Computed values

Formula  Space group  Functional  Remark  Result  observed
B4 O7 Pb1  Pmn2₁  rVV10  -  atomic volume 8.8 Å³ per atom  volume = 8.58 Å³/atom (293 K, diffraction)
KIn(TeO3)2  Pnma  PBE+D3  -  a 13.279 Å; b lattice parameter 5.904 Å; unit-cell parameter c 8.264 Å  a = 13.304, b = 5.834, c = 8.251 Å (298 K, diffraction, on the paper's own axes)
S4 Ta1 Tl3  I4̄3m  PBE+D3  -  formation enthalpy -0.68 eV atom⁻¹  -
O4 P1 Tb1  I4₁/amd  HSE06+D3  -  clamped-ion dielectric permittivity ε(∞) 3.04  -
tetragonal Mo₅Si₃  -  AM05  -  atomic volume 14.0 Å³ per atom  volume = 14.17 Å³/atom (diffraction)
δ-MoN  P6₃mc  rev-vdW-DF2  -  C33 750 GPa; C44 266 GPa; C66 178 GPa  -
baghdadite (Ca₃ZrSi₂O₉)  -  HSE06  -  computed Eg^dir 6.54 eV  -
Br2 Mn1  P3̄m1  LDA  in its own antiferromagnetic order  net magnetization 0.00 μB/atom  -
Ga1 Li1 S2  Pna2₁  r2SCAN  -  energy of cohesion 3.77 eV atom⁻¹  -
triphylite (LiFePO₄)  -  optB88-vdW  -  a 10.309 Å; b lattice parameter 6.010 Å; unit-cell parameter c 4.700 Å  a = 4.695, b = 10.319, c = 6.003 Å (olivine, powder, 300 K, Pbnm setting, X-ray diffraction, on the paper's own axes)
C1 Cs2 O3  P2₁/c  PBE  -  formation enthalpy -1.74 eV atom⁻¹  formation enthalpy = -1139.7 kJ/mol (298 K)
CeCo3B2  P6/mmm  r2SCAN+D4  -  net magnetization 0.00 μB/atom  -